DFT results

CuCo₅ [P6̄m2]
functional: SevenNet-0 (machine-learned potential)
formation energy per atom: 0.0 eV atom⁻¹

cubic ZrSrO₃
functional: LAK
computed band gap E_g: 4.0 eV

ordered Sc₀.₇₅In₀.₂₅N [Pm3̄m]
functional: r²SCAN
remark: without LO-TO splitting
top zone-centre optical mode: 546 cm⁻¹

AgNO₃ [R3m]
functional: MACE-MPA-0 (machine-learned potential)
remark: doubtful: it relaxed to a cell whose proportions differ from the given one's by over 8%
average volume per atom: 14 Å3/atom
expt.: AgNO3 (Pbca): volume = 12.97 Å³/atom (diffraction)

willemite-II Si₃N₄ [I4̄3d], +3% biaxial (111) strain at constant perpendicular cell length
functional: BLYP
ΔE vs. the undeformed cell: 31.66 meV per atom
direction-averaged in-plane stress σ_ip (positive for tension): 15.63 GPa

SnCdP₂ [R3m]
functional: LDA
DOS within ~0.2 eV of E_F: 0.143 states/eV per atom

SnSrBr₂I₂ [R3m]
functional: LDA
average volume per atom: 36 Å3/atom

fcc Cr
functional: TPSS
DOS within ~0.2 eV of E_F: 1.730 states/eV per atom
mean Fermi speed: 3.323 10⁵ m/s
E − E_bcc: 427.0 meV per atom

Au₃Si [Fm3̄m]
functional: r²SCAN
DOS within ~0.2 eV of E_F: 0.175 states/eV per atom
mean Fermi speed: 12.10 10⁵ m/s

Mg2CdZn5Te8 [R3m]
functional: GGA-PBE
formation energy per atom: -0.5 eV atom⁻¹

MnCrTe₂ [R3m]
functional: GGA-PBEsol
DOS within ~0.2 eV of E_F: 0.494 states/eV per atom
mean Fermi speed: 3.519 10⁵ m/s
largest on-site spin moment: 4.289 μB

TiNbSi₄ [F222], under 2.5 GPa
functional: GGA-PBE
average volume per atom: 14 Å3/atom

LiAsSe₂ [C2/m]
functional: r²SCAN+D3(BJ)
m_h* (harmonic average over directions): 0.346 m_0

MoVHfN₃ [P3m1], under 4.5 GPa
functional: MACE-MPA-0 (machine-learned potential)
average volume per atom: 10 Å3/atom

Ti₂PbCaO₆ [Pmm2]
functional: MACE-MPA-0 (machine-learned potential)
remark: doubtful: it relaxed to a cell whose proportions differ from the given one's by over 8%
average volume per atom: 14 Å3/atom

Ga₂BAl₃N₆ [P31m], +2% equibiaxial strain in (0001)
functional: PET-OMAD-S (machine-learned potential)
average volume per atom: 10 Å3/atom